At the r2SCAN+D3(BJ) level, Ga₃In₂N₂As₃ in No. 44 (uniaxial strain ε = -0.5% along [100]) shows an average volume per atom of 19.2 A^3/atom. According to DFT (PBE), K in R-3m has an average volume per atom of 73.8 A^3/atom. In the lab, K (Im-3m) shows a volume of 75.62 Å³/atom (diffraction). According to DFT (PBE), WCoGe in P-62m (spins alternating (0001) planes) has an average volume per atom of 13.6 A^3/atom. At the DFT (PBEsol) level, MoZrN₂ in No. 187 shows an average volume per atom of 10.9 A^3/atom. At the AM05 level, Ni₂KSe₂ in No. 139 shows an average volume per atom of 19.5 A^3/atom. Experiment gives Ni2KSe2 (I4/mmm) a volume of 20.49 Å³/atom (diffraction). At the DFT (PBEsol) level, Sb₇Br₃ in No. 12 (pressurized to 3 GPa) shows an average volume per atom of 26.8 A^3/atom. At the DFT (LDA) level, TiSSe in P-6m2 shows an average volume per atom of 19.1 A^3/atom. At the DFT (r2SCAN) level, Ge₃As₄ in No. 220 shows an average volume per atom of 23.2 A^3/atom. At the PET-OMat-S (machine-learned potential) level, Cr₃W₂Ta₃N₄ in No. 99 shows an average volume per atom of 11.5 A^3/atom. At the SevenNet-l3i5 (machine-learned potential) level, RuCo3 in R-3m (-3% biaxial strain in the (0001) plane) shows an average volume per atom of 11.4 A^3/atom. At the rev-vdW-DF2 level, HfSSe in No. 156 (-1.2% isotropic strain within the (0001) plane) shows an average volume per atom of 23.2 A^3/atom. At the PET-OMat-S+D3(BJ) (machine-learned potential) level, SrAl2ZrO6 in P4/mmm shows an average volume per atom of 10.1 A^3/atom. At the SevenNet-l3i5 (machine-learned potential) level, ordered InP₀.₅Sb₀.₅ in No. 156 shows an average volume per atom of 31.6 A^3/atom. According to DFT (PBEsol), ordered Ca₀.₅Sr₀.₅TiO₃ in No. 38 (-2% isotropic strain within the (001) plane) has an average volume per atom of 11.4 A^3/atom. According to MEAM (force field), MnCoNi2 in Pmmm (+0.5% biaxial strain in the (010) plane) has an average volume per atom of 11.4 A^3/atom. At the PBE+D3(BJ) level, W3MoTe8 in Pm (+0.75% uniaxial strain along [001]) shows an average volume per atom of 24.7 A^3/atom. According to PET-MAD-S 1.6 (machine-learned potential), Li4AgCl5 in I4/mmm has an average volume per atom of 18.3 A^3/atom. According to DFT (PBE), FeScCa₄ in No. 62 has an average volume per atom of 31.9 A^3/atom. At the DFT (PBEsol) level, TaWTi2N4 in P3m1 (+1.6% uniaxial strain along [0001]) shows an average volume per atom of 10.0 A^3/atom. At the rev-vdW-DF2 level, cobalt(II) iodide (CoI₂) in No. 164 shows an average volume per atom of 26.7 A^3/atom. At the DFT (r2SCAN) level, Ge₂Si in No. 119 (-1% isotropic strain within the (110) plane) shows an average volume per atom of 21.5 A^3/atom. At the PET-OMat-S (machine-learned potential) level, MnCdSe₂ in No. 8 (uniaxial strain ε = +0.75% along [001]) shows an average volume per atom of 27.8 A^3/atom. At the PET-MAD-S 1.6 (machine-learned potential) level, Al₄Ba in No. 139 shows an average volume per atom of 23.6 A^3/atom. At the revPBE+D3(BJ) level, chalcopyrite CuGaSe2 in I-42d (at 6 GPa) shows an average volume per atom of 20.1 A^3/atom. In the lab, CuGaSe2 (I-42d) at ambient pressure shows a volume of 21.76 Å³/atom (293 K, diffraction). According to PET-OMat-S (machine-learned potential), Mo2P in I41/amd has an average volume per atom of 15.7 A^3/atom. At the rigid-ion Morse (force field) level, ordered Sn₀.₅Si₀.₅O₂ in No. 3 shows an average volume per atom of 16.0 A^3/atom. At the PET-OMat-S (machine-learned potential) level, tin (Sn) in No. 194 shows an average volume per atom of 36.8 A^3/atom. In the lab, Sn (I41/amd) shows a volume of 27.05 Å³/atom (diffraction). According to DFT (PBE), MoTaHfC₃ in No. 15 has an average volume per atom of 11.3 A^3/atom. According to RPBE, ordered Ga₀.₅Al₀.₅P in No. 156 (P3m1 ordered phase, 12% dissimilar pairs) has an average volume per atom of 21.6 A^3/atom. At the DFT (PBEsol) level, B2 PdCu (+1% isotropic strain within the (001) plane) shows an average volume per atom of 13.1 A^3/atom. As measured, unstrained PdCu (Pm-3m) has a volume of 13.34 Å³/atom (diffraction). According to DFT (r2SCAN), Ba₃BPO₇ in No. 186 (uniaxial strain ε = +0.75% along [0001]) has an average volume per atom of 16.2 A^3/atom. At the PET-MAD-S 1.6 (machine-learned potential) level, ordered HgTe₀.₇₅S₀.₂₅ in No. 65 shows an average volume per atom of 27.6 A^3/atom.